- C$_{10}$H$_8$N$_2$S$_2$ (space group No. 14), P = 1 GPa: SevenNet-0+D3(BJ) (machine-learned potential) atomic volume 9.5 Å³/atom [experimental value: C10H8N2S2 (P21/c) at ambient pressure: volume 10.94 Å³/atom (153 K, diffraction)]
- Ba$_3$Al$_2$In$_4$ (space group No. 12): DFT-r2SCAN atomic volume 32.5 Å³/atom
- ordered ZnSe$_{0.2}$Te$_{0.8}$ (space group No. 82): Stillinger-Weber (force field) atomic volume 27.2 Å³/atom
- YZnPb (space group No. 194), -2.25% (11$\bar{2}$0) biaxial strain: r²SCAN+rVV10+SOC atomic volume 22.9 Å³/atom
- ordered SrZr$_{0.5}$Ti$_{0.5}$N$_2$ (space group No. 99): DFT-r2SCAN atomic volume 15.8 Å³/atom
- ordered WS$_{1.5}$Se$_{0.5}$ (space group No. 160), -1.2% (0001) biaxial strain: rVV10 atomic volume 18.9 Å³/atom
- SrAg$_2$SeTe (space group No. 156): rev-vdW-DF2 atomic volume 27.4 Å³/atom
- LiAuAl2Se4 (space group I-42m): BLYP atomic volume 25.9 Å³/atom
- Y$_3$CoZn$_2$Al$_3$ (space group No. 189): SevenNet-l3i5 (machine-learned potential) atomic volume 19.8 Å³/atom
- C6H12Se2 (space group P-1), at 0.5 GPa: PET-MAD-S 1.6+D3(BJ) (machine-learned potential) atomic volume 9.9 Å³/atom
- ordered Cs$_{0.5}$Rb$_{0.5}$InBr$_2$ (space group No. 1): DFT-r2SCAN atomic volume 40.5 Å³/atom
- ordered Al$_{0.5}$Ga$_{0.5}$Te (space group No. 8), +1.5% (001) biaxial strain: HSE06+D3 atomic volume 32.0 Å³/atom
- V$_6$Ga$_2$C (space group No. 123): DFT-PBEsol atomic volume 12.5 Å³/atom
- In5GaAs2Sb4 (space group Cm), -0.5% biaxial strain in the (010) plane: PET-OMat-S (machine-learned potential) atomic volume 32.8 Å³/atom
- Y$_2$Cu$_4$Pb$_5$ (space group No. 139): PET-OMAD-S (machine-learned potential) atomic volume 22.0 Å³/atom
- Ti$_3$Rh$_2$Cu$_2$Al (space group No. 25), +2.4% (001) biaxial strain: DFT-PBEsol atomic volume 14.5 Å³/atom
- zinc sulfide (space group No. 186), P = 5 GPa: MACE-MPA-0 (machine-learned potential) atomic volume 19.0 Å³/atom [experimental value: ZnS (16-layer polytype, P63mc) at ambient pressure: volume 19.78 Å³/atom (diffraction)]
- TaPt3 (space group Pm-3m), -2% biaxial strain in the (110) plane: WC atomic volume 15.4 Å³/atom [experimental value: unstrained TaPt3 (Pmmn): volume 15.39 Å³/atom (diffraction)]
- SbIn3S4Te2 (space group Cm), +1.6% uniaxial strain along [001]: DFT-r2SCAN atomic volume 33.1 Å³/atom
- Sr2AgBi (space group Fm-3m): DFT-PBEsol atomic volume 31.1 Å³/atom
- Pd$_3$Al (space group No. 225): DFT-PBEsol atomic volume 14.4 Å³/atom
- ordered Ba$_{0.5}$Sr$_{0.5}$ZrO$_3$ (space group No. 38), +2% (100) biaxial strain: DFT-PBEsol atomic volume 14.8 Å³/atom
- BaAl2SnO6 (space group P4/mmm): SevenNet-0 (machine-learned potential) atomic volume 11.2 Å³/atom
- C3Si3N8 (space group P-6): DFT-r2SCAN atomic volume 8.2 Å³/atom
- D022 niobium trialuminide, -1% (110) biaxial strain: DFT-PBEsol atomic volume 15.4 Å³/atom
- LuCuO$_2$ (space group No. 194): DFT-r2SCAN atomic volume 14.6 Å³/atom
- Ga6PAs5 (space group C2), +2% uniaxial strain along [100]: DFT-PBEsol atomic volume 22.4 Å³/atom
- ordered PbSe$_{0.5}$S$_{0.5}$ (space group No. 123): DFT-PBEsol atomic volume 27.1 Å³/atom
- CuAgBiF$_8$ (space group No. 8), uniaxially strained by -2.25% along [100]: SevenNet-l3i5 (machine-learned potential) atomic volume 15.3 Å³/atom
- TiCu2 (space group Cmcm), +1.5% uniaxial strain along [001]: DFT-PBEsol atomic volume 12.9 Å³/atom
- Co$_4$NiAl$_5$ (space group No. 123): DFT-r2SCAN atomic volume 11.4 Å³/atom
- TeSe$_3$O (space group No. 1), uniaxially strained by +4.5% along [010]: DFT-PBEsol atomic volume 24.7 Å³/atom